r²SCAN run on CuLiO2 [P63mc] finished: theoretical Eg = 1.01 eV
r²SCAN run on Ge4IrPt2Tb [C2/m] (remark: 4f levels left out) finished: theoretical Eg = 0.00 eV
HSE06 run on Cl3HgTl [Pm-3m] finished: theoretical Eg = 0.52 eV [experiment: Cl3HgTl (Pnma): band gap = 2.74 eV (single crystal, 292 K, optical absorption edge)]
an optimally tuned hybrid with spin-orbit coupling run on magnesium iodide (MgI2) [R-3m] finished: theoretical Eg = 5.20 eV
HSE06 run on silver hydrosulfide (AgSH) [Aem2] finished: theoretical Eg = 2.90 eV
r²SCAN run on Ag2Cl5Cs2K [Immm] finished: theoretical Eg = 2.77 eV
r²SCAN run on F4RaRb2 [Pbam] finished: theoretical Eg = 6.11 eV
r²SCAN run on Cs4IS4Ta [Pmc21] finished: theoretical Eg = 3.28 eV
HSE06 run on AlBa2CuS4 [I-4] finished: theoretical Eg = 2.67 eV
PBE run on LiVCoGe [F-43m] finished: theoretical Eg = 0.00 eV
HSE06 run on K3Ta3O6(BO3)2 [P-62m] finished: theoretical Eg = 4.25 eV [experiment: band gap = 4.2 eV (powder)]
HSE06 run on N2OS3 [Cc] finished: theoretical Eg = 3.07 eV
PBE0 run on Cr8Li5Mo3O19 [P1] finished: theoretical Eg = 3.44 eV
r²SCAN run on Li3NaO8S2 [P-3] finished: theoretical Eg = 6.88 eV
PBE0 run on AlF6Li2Na [P42/n] finished: theoretical Eg = 10.98 eV
r²SCAN run on AlCuMnZn [F-43m] finished: theoretical Eg = 0.00 eV
HSE06 run on CdClF [P4/nmm] finished: theoretical Eg = 3.88 eV
PBE run on Au2Ba [Fd-3m] finished: theoretical Eg = 0.00 eV
r²SCAN+rVV10 run on BaIn3S5Cl [P1] finished: theoretical Eg = 2.14 eV
r²SCANh run on Ag3Au2Cu3S4 [R-3m] finished: theoretical Eg = 1.16 eV
r²SCANh run on Li4O5W [I4] finished: theoretical Eg = 4.63 eV [experiment: Li4O5W (P-1): optical gap = 4.12 eV (powder, absorption onset in UV-Vis diffuse reflectance)]
r²SCAN run on potassium hexafluoroplatinate(IV) (K2PtF6) [P-3m1] finished: theoretical Eg = 3.17 eV
r²SCAN run on MnNbNi2Sb2 [P-4m2] finished: theoretical Eg = 0.00 eV
HSE06 run on BaAg2SnS4 [I222] finished: theoretical Eg = 1.39 eV [experiment: optical gap = 1.77 eV (at room temperature, by diffuse reflectance, on a polycrystalline sample)]